## orthorhombic Mn5FeCo6 (Cmmm), (010)-oriented surface, 17.9 Å film
r2SCAN+rVV10 results
total magnetic moment per atom: 2.29 Bohr magnetons per atom

## tetragonal HfTiMoNi (P4mm), (110)-oriented surface, 6.7 Å film
r2SCAN results
surface energy: 2.22 J/m2

## CdAl2SnO6 (P-3m1), neutral O vacancy (next to 1 Al), 30-atom cell, from the pure elements
LDA results
defect formation enthalpy ΔHf: 1.91 eV

## tetragonal Ca2CoPt3Si4 (P-4m2), neutral silicon vacancy (V_{Si}) (site 2 of 3), 30-atom cell, from the pure elements
BEEF-vdW results
remark: doubtful: it includes the strain energy of another functional's geometry
defect formation enthalpy ΔHf: 0.79 eV

## Rh3Pt (P63/mmc), (0001) surface, 6.6 Å film
HSE06 results
calculated E_gap: 0.00 eV

## monoclinic Cd3ZnS4 (Cm)
r2SCAN results
hole eff. mass (directional harmonic avg.): 0.391 m_0

## Ca3Zn2Ga (P4/mmm)
PBEsol results
remark: without LO-TO splitting
ω_max(Γ): 180 cm-1

## B33 HfPt (Cmcm), neutral Hf vacancy, 24-atom cell
mBEEF results
average DOS within approximately ±0.4 eV of the Fermi level: 0.542 states/eV per atom

## cubic MgRhSb (F-43m)
HSE06 results
remark: doubtful: it includes the strain energy of another functional's geometry
formation energy: -0.66 eV atom⁻¹

## triclinic YPSe4 (P-1)
rVV10 results
calculated widest gap in the density of states around EF: 0.869 eV
calculated electronic gap between occupied and empty levels: 0.869 eV

## orthorhombic Au5Cu6Zn (Immm), (001)-oriented surface, 5.9 Å film
r2SCAN results
calculated E_gap: 0.00 eV

## rhombohedral Y4Ir2Pd (R-3m), zirconium atom occupying an yttrium lattice site (Zr_{Y}) (7-fold site), 1 in 16
HSE06 results
ΔE_sub: 0.22 eV

## hexagonal YbHgSn (P6_3mc), (11-20)-oriented surface, 9.6 Å film
HSEsol results
remark: doubtful: the cells may differ in a second way, such as a distortion that only some of them made, so their differences needn't come from the stated change
WF: 4.13 eV

## triclinic CuS2C2O6F6 (P-1), freestanding sheet, 2 layers
HISS results
EA: 4.21 eV

## tetragonal Ti5CuSb2 (I4/mcm), hafnium atom occupying a titanium lattice site (Hf_{Ti}) (6-fold site), 10% Hf
r2SCAN results
a: 10.44 Å
cell parameter along the c axis: 5.195 Å
avg. dopant–NN distance (6 neighbors): 2.744 Å
relative variation of the volume per atom: 2.204 %

## orthorhombic InGaAl6P4As4 (Imm2)
GFN1-xTB (tight binding) results
incompressibility: 64 GPa

## trigonal CaInVF6 (P312)
HLE16 results
largest atomic spin magnetic moment: 2.108 μ_B

## hexagonal In3P2As (P6_3mc), (10-10)-oriented surface, 3.6 Å film
PBEsol results
surface energy: 0.47 J/m2

## tetragonal MnFe2Al3 (P4/mmm)
PBEsol results
lowest optical-branch frequency at the BZ center (negative for an imaginary mode): 173.4 cm-1

## monoclinic Ta4W3 (Cm)
EAM (force field) results
lowest optical-branch frequency at the BZ center (negative for an imaginary mode): 92.44 cm-1

## AgBO2 (C2/c)
r2SCAN results
V/N: 12.2 Å^3/atom

## tetragonal perovskite SnTiO3 (P4mm), aluminum atom occupying a tin lattice site (Al_{Sn}), 25% Al
rVV10 results
calculated widest gap in the density of states around EF: 1.388 eV
calculated electronic gap between occupied and empty levels: 0.189 eV
measured: undoped SnTiO3 (R-3): band gap 1.82 eV (powder, diffuse reflectance)

## tetragonal TlHF2 (I4/mcm), (100)-oriented surface, 11.7 Å film
PBEsol results
EA: 3.38 eV

## tetragonal Hf4Fe (I4/m), (100)-oriented surface, 11.5 Å film
LDA results
WF: 3.88 eV